Computed values

* Mg2Mn3O8 [P63mc]: PBEsol+DMFT at 600 K, paramagnetic largest DMFT instantaneous on-site magnetic moment (z component) 3.15 μ_B, maximum persistent local magnetic moment along one axis in the paramagnetic state (DMFT) 2.96 μ_B, DMFT band gap in the paramagnetic phase 1.96 eV
* hexagonal Cs₃Fe₂F₉ [P6₃/mmc]: PBEsol+DMFT at 600 K, paramagnetic largest DMFT instantaneous on-site magnetic moment (z component) 4.82 μ_B, maximum persistent local magnetic moment along one axis in the paramagnetic state (DMFT) 4.81 μ_B
* monoclinic MgV₈O₂₀ [Pm]: PBEsol+DMFT at 600 K, paramagnetic largest DMFT instantaneous on-site magnetic moment (z component) 1.68 μ_B, maximum persistent local magnetic moment along one axis in the paramagnetic state (DMFT) 1.01 μ_B
* orthorhombic CaMoO₃ [Pnma]: r2SCAN+DMFT at 600 K, paramagnetic largest DMFT instantaneous on-site magnetic moment (z component) 1.93 μ_B, DMFT band gap in the paramagnetic phase 0.0 eV
* orthorhombic CaMnGeO₄ [Pnma]: PBEsol+DMFT at 600 K, paramagnetic largest DMFT instantaneous on-site magnetic moment (z component) 4.88 μ_B, maximum persistent local magnetic moment along one axis in the paramagnetic state (DMFT) 4.87 μ_B, DMFT band gap in the paramagnetic phase 3.67 eV
* orthorhombic Y₂Cu₂O₅ [Pnma]: PBEsol+DMFT at 600 K, paramagnetic largest DMFT instantaneous on-site magnetic moment (z component) 0.94 μ_B, maximum persistent local magnetic moment along one axis in the paramagnetic state (DMFT) 0.84 μ_B
* orthorhombic Mn₃V₂O₈: PBEsol+DMFT at 600 K, paramagnetic largest DMFT instantaneous on-site magnetic moment (z component) 4.81 μ_B, maximum persistent local magnetic moment along one axis in the paramagnetic state (DMFT) 4.79 μ_B, DMFT band gap in the paramagnetic phase 2.78 eV
* monoclinic LaMo₂O₆ [P2₁]: r2SCAN+DMFT at 600 K, paramagnetic largest DMFT instantaneous on-site magnetic moment (z component) 2.15 μ_B, maximum persistent local magnetic moment along one axis in the paramagnetic state (DMFT) 1.76 μ_B
* BaV4O9 [P2/c]: r2SCAN+DMFT at 600 K, paramagnetic largest DMFT instantaneous on-site magnetic moment (z component) 1.60 μ_B, maximum persistent local magnetic moment along one axis in the paramagnetic state (DMFT) 0.97 μ_B
* hexagonal Dy₃NiGaSe₇ [P6₃]: r2SCAN+DMFT at 600 K, paramagnetic (remark: 4f moments left out; 4f levels left out) largest DMFT instantaneous on-site magnetic moment (z component) 1.86 μ_B, maximum persistent local magnetic moment along one axis in the paramagnetic state (DMFT) 1.80 μ_B, DMFT band gap in the paramagnetic phase 2.41 eV
* monoclinic Al₂Ti₇O₁₅ [C2/m]: r2SCAN+DMFT at 600 K, paramagnetic largest DMFT instantaneous on-site magnetic moment (z component) 1.31 μ_B, maximum persistent local magnetic moment along one axis in the paramagnetic state (DMFT) 0.54 μ_B, band gap of the paramagnetic state from DMFT 0.0 eV
* double perovskite Ba₂MnMoO₆: PBEsol+DMFT at 600 K, paramagnetic largest DMFT instantaneous on-site magnetic moment (z component) 4.81 μ_B, maximum persistent local magnetic moment along one axis in the paramagnetic state (DMFT) 4.78 μ_B, DMFT band gap in the paramagnetic phase 1.53 eV
* rhombohedral BaNi₃V₂O₈(OH)₂ [R3̄m]: r2SCAN+DMFT at 600 K, paramagnetic largest DMFT instantaneous on-site magnetic moment (z component) 1.89 μ_B, maximum persistent local magnetic moment along one axis in the paramagnetic state (DMFT) 1.85 μ_B, DMFT band gap in the paramagnetic phase 3.35 eV
* Sc3VO6 [R-3]: r2SCAN+DMFT at 600 K, paramagnetic largest DMFT instantaneous on-site magnetic moment (z component) 2.14 μ_B, maximum persistent local magnetic moment along one axis in the paramagnetic state (DMFT) 1.93 μ_B, DMFT band gap in the paramagnetic phase 1.4 eV
* tetragonal Sr₂NiWO₆: r2SCAN+DMFT at 600 K, paramagnetic largest DMFT instantaneous on-site magnetic moment (z component) 1.90 μ_B, maximum persistent local magnetic moment along one axis in the paramagnetic state (DMFT) 1.86 μ_B, DMFT band gap in the paramagnetic phase 3.4 eV; vs lab value: band gap = 3.3 eV (powder, UV-vis diffuse reflectance)
* triclinic Na₂Mn₃O₇ [P1̄]: PBEsol+DMFT at 600 K, paramagnetic largest DMFT instantaneous on-site magnetic moment (z component) 3.14 μ_B, maximum persistent local magnetic moment along one axis in the paramagnetic state (DMFT) 2.94 μ_B, DMFT band gap in the paramagnetic phase 1.88 eV
* orthorhombic MgFeGaO₄ [Imma]: PBEsol+DMFT at 600 K, paramagnetic largest DMFT instantaneous on-site magnetic moment (z component) 4.75 μ_B, maximum persistent local magnetic moment along one axis in the paramagnetic state (DMFT) 4.73 μ_B, DMFT band gap in the paramagnetic phase 3.9 eV
* Th2S3-type Ti2O3 [Pnma]: r2SCAN+DMFT at 600 K, paramagnetic largest DMFT instantaneous on-site magnetic moment (z component) 1.32 μ_B, maximum persistent local magnetic moment along one axis in the paramagnetic state (DMFT) 0.06 μ_B
* Gd2Ni2O5 [P4/mmm]: r2SCAN+DMFT at 600 K, paramagnetic largest DMFT instantaneous on-site magnetic moment (z component) 1.82 μ_B, maximum persistent local magnetic moment along one axis in the paramagnetic state (DMFT) 1.73 μ_B
* tetragonal Sr₂CuTeO₆ [I4/m]: r2SCAN+DMFT at 600 K, paramagnetic largest DMFT instantaneous on-site magnetic moment (z component) 0.94 μ_B, maximum persistent local magnetic moment along one axis in the paramagnetic state (DMFT) 0.86 μ_B
* pyrochlore Lu₂V₂O₇: r2SCAN+DMFT at 600 K, paramagnetic largest DMFT instantaneous on-site magnetic moment (z component) 1.50 μ_B, maximum persistent local magnetic moment along one axis in the paramagnetic state (DMFT) 0.98 μ_B
* orthorhombic Cs₂MnS₂ [Ibam]: r2SCAN+DMFT at 600 K, paramagnetic largest DMFT instantaneous on-site magnetic moment (z component) 4.74 μ_B, maximum persistent local magnetic moment along one axis in the paramagnetic state (DMFT) 4.71 μ_B, DMFT band gap in the paramagnetic phase 3.02 eV
* hexagonal Ba₅Ru₂O₁₀ [P6₃/mmc]: PBEsol+DMFT at 600 K, paramagnetic largest DMFT instantaneous on-site magnetic moment (z component) 2.60 μ_B, maximum persistent local magnetic moment along one axis in the paramagnetic state (DMFT) 2.26 μ_B, DMFT band gap in the paramagnetic phase 0.68 eV
* orthorhombic SrV₃O₇ [Pmmn]: r2SCAN+DMFT at 600 K, paramagnetic largest DMFT instantaneous on-site magnetic moment (z component) 1.58 μ_B, maximum persistent local magnetic moment along one axis in the paramagnetic state (DMFT) 1.00 μ_B, DMFT band gap in the paramagnetic phase 1.42 eV